Simulation summary

With B3LYP, we obtain for Cd2SnGeO6 (space group R3) (at 16 GPa) a calculated band gap of 3.39 eV.
With r²SCAN, we obtain for a sheet of WMoTe4 (+2% uniaxial strain along a shortest lattice vector) (remark: doubtful: so small a gap may close between the k-points) a calculated band gap of 0.07 eV.
Calculations on PbSi7C8 (space group P3m1) (at 20 GPa) with HSE (remark: doubtful: the step to a band edge, which was taken from another method's bands, may not hold here) yield a calculated band gap of 0.66 eV.
With BLYP+D3, we obtain for sinoite (disilicon dinitride oxide) (-1% uniaxial strain along [100]) a calculated band gap of 5.17 eV.
With DFT-LDA, we obtain for TaNbC2 (space group P-6m2) (P-6m2 order with 62% unlike pairs) a calculated band gap of 0.00 eV.
Calculations on NaEuCd$_2$ (space group P4/mmm, no. 123) with GGA-PBE yield a calculated band gap of 0.00 eV.
With HSE06@PBE, we obtain for InAl$_2$N$_3$ (space group Cmc2$_1$, no. 36) (+1.5% uniaxial strain along [001]) a calculated band gap of 2.59 eV.
With HSE06+D3(BJ), we obtain for CdPbSeTe (space group P3m1, no. 156) (on the lattice of CdHgSeTe) a calculated band gap of 0.80 eV.
Calculations on bixbyite yttrium sesquioxide with DFT-LDA yield a calculated band gap of 4.00 eV. When it is measured, the band gap is 5.6 eV (cubic).
With PBEsol+D3(BJ), we obtain for indium monophosphide (-0.5% biaxial strain in the (001) plane) a calculated band gap of 0.76 eV. In experiments on unstrained InP (zinc-blende, F-43m), the band gap is 1.29 eV.
With r²SCAN, we obtain for FeNbSe$_4$ (space group P$\bar{6}$m2, no. 187) (+2.4% biaxial strain in the (0001) plane) a calculated band gap of 0.00 eV.
With GLLB-SC, we obtain for titanium(IV) oxide (space group P4$_2$/nmc, no. 137) a calculated band gap of 4.52 eV. In the lab, TiO2 (anatase, I41/amd) shows a band gap of 3.2 eV.
Calculations on cubic perovskite calcium metastannate (at 2.5 GPa) with GGA-PBE yield a calculated band gap of 1.12 eV. As measured, CaSnO3 (Pnma) at ambient pressure has an optical gap of 4.44 eV (at an unstated temperature).
With HSE06@PBE, we obtain for LiSbCl2I2 (space group P3m1) (at 3 GPa) a calculated band gap of 2.41 eV.
With HSE06+D4, we obtain for monoclinic CuGaSiO4 (space group Cc) a calculated band gap of 1.73 eV.
Calculations on a sheet of GeS (on the lattice of GeSe) with GGA-PBEsol yield a calculated band gap of 1.54 eV.
Calculations on monoclinic Zn2InGaAl2O8 (space group Pm) with PBEsol+D3 yield a calculated band gap of 1.68 eV.
Calculations on WMoSeTe$_3$ (space group P3m1, no. 156) (-2.4% biaxial strain in the (0001) plane, other dimensions held) with HSE yield a calculated band gap of 1.00 eV.
Calculations on MgPbAs$_2$ (space group P3m1, no. 156) (on the lattice of MgSnAs2) with HSE yield a calculated band gap of 0.00 eV.
With r²SCAN, we obtain for CdHg$_2$Se$_3$ (space group Cm, no. 8) a calculated band gap of 0.00 eV.
Calculations on BaTiO3 (space group Amm2) with GW (G0W0@PBE) yield a calculated band gap of 3.72 eV. When BaTiO3 (tetragonal, P4mm) is measured, the band gap is 3.3 eV.
Calculations on rocksalt magnesium selenide (space group Fm$\bar{3}$m, no. 225) with GW (G0W0@PBEsol) yield a calculated band gap of 2.86 eV. As measured, MgSe (zincblende, F-43m) has a band gap of 4.0 eV.
Calculations on TeSe2 (space group P43212) with HSE06@PBE yield a calculated band gap of 1.01 eV.
Calculations on HfRu$_2$IrO$_8$ (space group Pmmm, no. 47) (+3% biaxial strain in the (100) plane) with GGA-PBE yield a calculated band gap of 0.00 eV.
Calculations on ordered InP$_{0.5}$Sb$_{0.5}$ (space group P3m1, no. 156) (at 1 GPa) with GGA-PBE yield a calculated band gap of 0.00 eV.
With GGA-PBE, we obtain for LuAuGe (space group P6$_3$mc, no. 186) (+1% uniaxial strain along [0001]) a calculated band gap of 0.00 eV.
Calculations on SnPtS4 (space group P-3m1) with GGA-PBE yield a calculated band gap of 0.58 eV.
With GGA-PBEsol, we obtain for Rb2MgZnF6 (space group P4/mmm) a calculated band gap of 4.43 eV.
Calculations on ordered Ga$_{0.2}$Al$_{0.8}$As (space group Imm2, no. 44) (+1% uniaxial strain along [001], other dimensions held) with HSE06@PBE yield a calculated band gap of 2.02 eV.
Calculations on HfSSe (space group Cm, no. 8) with PBE0 yield a calculated band gap of 1.47 eV.
Calculations on GeTiO$_4$ (space group P6$_3$mc, no. 186) with HSE yield a calculated band gap of 6.17 eV.
With HSEsol, we obtain for red copper oxide (space group Pn$\bar{3}$m, no. 224) (+0.75% uniaxial strain along [001]) a calculated band gap of 1.89 eV. In experiments on unstrained Cu2O (cubic, Pn-3m), the band gap is 2.17 eV (298 K).